Within PET-MAD-S 1.6 (machine-learned potential), Zn2HgSe2Te (Cm) (+1.5% shear strain between [100] and [010]) (remark: without LO-TO splitting) is found to have a highest phonon wavenumber at q = 0 (without LO–TO splitting) of 211 cm-1. Sr4ZnAl (P4/mmm) was studied in r2SCAN meta-GGA, where its crystal density equals 3.219 g/cc, its average nearest-neighbour interatomic distance equals 3.388 angstrom, its a equals 3.979 angstrom, its unit cell dimension c equals 14.43 angstrom and its first-shell ⟨d⟩ at the Sr site equals 3.794 angstrom. rocksalt magnesium selenide (Fm-3m, cubic) was studied in AFQMC, where its cohesive energy E_c equals 3.588 eV atom⁻¹. In the lab, MgSe (phase not stated) shows a cohesive energy of 662 kJ/mol (heats of formation). monoclinic ordered Rb2Se0.5S2.5 (Cm, monoclinic) was studied in PET-MAD-S 1.6 (machine-learned potential), where its cell volume per atom equals 31.0 Å³ per atom. Ti2TaAu (Ama2) (on the lattice of Ti2VAu) was studied in vdW-DF-cx (remark: doubtful: the average over energy may be far from the value at the Fermi level itself, and can even change the other way), where its DOS within ~0.2 eV of E_F equals 0.648 states/eV per atom. Within SCAN+rVV10, alpha-quartz SiO2 (P3221) (-2% biaxial strain in the (0001) plane) is found to have a cell volume per atom of 11.9 Å³ per atom. Measurements on unstrained SiO2 (P3221) find a volume of 12.58 Å³/atom (298 K, diffraction). rhombohedral Rh4PtIr3 (R-3m, rhombohedral) was studied in MACE-MPA-0 (machine-learned potential), where its bulk elastic modulus equals 337 GPa. Within PET-OMat-S (machine-learned potential), hexagonal GaInNiZr6 (P-6, hexagonal) is found to have a bulk elastic modulus of 98 GPa. Within rev-vdW-DF2, LaSc2AlN4 (R3m) (on the lattice of YSc2AlN4) is found to have a DOS within ~0.2 eV of E_F of 0.070 states/eV per atom. Li2CdPbBr6 (R3) was studied in r2SCAN meta-GGA, where its static dielectric constant equals 14.1. Within r2SCAN+rVV10, orthorhombic Mn7S3Te4 (Imm2, orthorhombic) (remark: not the ground state; doubtful: it includes the strain energy of another functional's geometry) is found to have an enthalpy of formation of -0.73 eV atom⁻¹. monoclinic Pb2MgI6 (C2/m, monoclinic) was studied in r2SCAN+rVV10, where its a equals 16.19 angstrom, its lattice parameter b equals 4.391 angstrom, its unit cell dimension c equals 10.47 angstrom, its crystal density equals 5.503 g/cc, its average nearest-neighbour interatomic distance equals 3.066 angstrom and its lattice parameter β (conventional cell) equals 103.4 degrees. Within DFT (PBEsol), ScInN2 (Pmn21) is found to have an enthalpy of formation of -0.88 eV atom⁻¹. Within TASK, rhombohedral AlB4N3P2 (R3m, rhombohedral) is found to have a hole conductivity effective mass (directional harmonic mean) of 0.340 m_0. Within TM, tetragonal PbMnSeTe (P4mm, tetragonal) (remark: not the ground state) is found to have a magnetic moment per atom of 1.25 Bohr magnetons per atom. Ga5P4Bi (R3m) was studied in SevenNet-0 (machine-learned potential) (remark: without LO-TO splitting), where its highest phonon wavenumber at q = 0 (without LO–TO splitting) equals 325 cm-1.